r2SCAN run on elemental silicon finished: Poisson's ratio (Hill average) = 0.213, Vickers hardness (empirical estimate) = 10.47 GPa, longitudinal speed of sound in a polycrystal = 9.063 km/s, transverse speed of sound in a polycrystal = 5.471 km/s, elastic Debye temperature = 662.0 K [experimental value: Poisson's ratio = 0.22 (diamond, single crystal), Vickers hardness = 12 GPa, longitudinal speed of sound = 8490 m/s (typical value), transverse speed of sound = 5.344 km/s (cubic, 0 K), Debye temperature = 658 K (value at 0 K)]
optB88-vdW run on PtS2 (P-3m1) finished: volume = 19 Å³ per atom [experimental value: volume = 18.26 Å³/atom (diffraction)]
PBE run on CrReCo2P2 (Pmn2_1, #31) finished: spin polarisation near the Fermi level = 28.79 %, largest spin moment on one atom = 2.236 μB
LDA run on In2Ga2AlN5 (R3m, #160), uniaxially strained by +3% along [11-20] finished: mean transverse strain = -0.689 %